Computed values

Ti2HfZn in No. 139 was studied in DFT (r2SCAN), where its atomic volume equals 17.4 Å3/atom.
Within DFT (r2SCAN), baddeleyite (zirconium(IV) oxide) is found to have an atomic volume of 11.8 Å3/atom. Experiment gives ZrO2 (P21/c) a volume of 11.70 Å³/atom (diffraction).
Na3TaS2Se2 in No. 42 was studied in DFT (LDA), where its atomic volume equals 22.5 Å3/atom.
Within DFT (LDA), NbNi6Cd in No. 123 is found to have an atomic volume of 11.8 Å3/atom.
KAlSbH in No. 160 (ε_biax = -2% in the (0001) plane) was studied in DFT-PBEsol, where its atomic volume equals 24.8 Å3/atom.
Ta3Ru in No. 223 was studied in DFT (r2SCAN), where its atomic volume equals 17.0 Å3/atom.
RuCo2Ga in Fm-3m was studied in SOGGA, where its atomic volume equals 12.0 Å3/atom.
dialuminum trisulfide (Al2S3) in No. 9 was studied in DFT (r2SCAN), where its atomic volume equals 21.8 Å3/atom.
LiNbO3-type zinc metatitanate in No. 161 (-1.6% [1-100] uniaxial strain) was studied in rigid-ion Morse (force field), where its atomic volume equals 10.0 Å3/atom.
Within DFT (r2SCAN), NiAl4Sn in No. 123 is found to have an atomic volume of 18.4 Å3/atom.
Sn3Si5GeC3 in No. 8 (ε_biax = +1.5% in the (001) plane) was studied in vdW-DF2, where its atomic volume equals 20.4 Å3/atom.
Within BLYP, Ca2Al3 in No. 71 is found to have an atomic volume of 25.5 Å3/atom.
Within hybrid DFT (HSE06), Pd5Ge in C2/m is found to have an atomic volume of 14.9 Å3/atom.
GaAl2P2As in No. 119 (ε_biax = +3% in the (001) plane) was studied in r2SCAN+D3(BJ), where its atomic volume equals 21.7 Å3/atom.
Within vdW-DF-C09, Ga2InAsSb2 in No. 44 is found to have an atomic volume of 29.2 Å3/atom.
Within hybrid DFT (HSE06), MgHg3S2Te2 in No. 160 (ε_biax = -2% in the (0001) plane) is found to have an atomic volume of 29.3 Å3/atom.